Calculations on B1-MoN in Fm-3m with MS2 yield a density of electronic states g(E) within roughly 0.2 eV on either side of the Fermi level of 0.846 states/eV per atom, a mean Fermi velocity ⟨v_F⟩ of 5.901 10⁵ m/s and a ΔE (vs. P63/mmc phase) of 409.0 meV per atom.
Calculations on MgLiSeH in R-3m with PET-OMat-S (machine-learned potential) yield a formation energy of -0.74 eV/atom.
With optB88-vdW, we obtain for CS14 in R-3m (at 2 GPa) a volume per atom of 22.8 Å³/atom. In experiments on CS14 (R-3m) at ambient pressure, the volume is 25.30 Å³/atom (diffraction).
With RPA@r2SCAN, we obtain for Hf3ZrO2Te2 in P3m1 a formation energy of -1.34 eV/atom.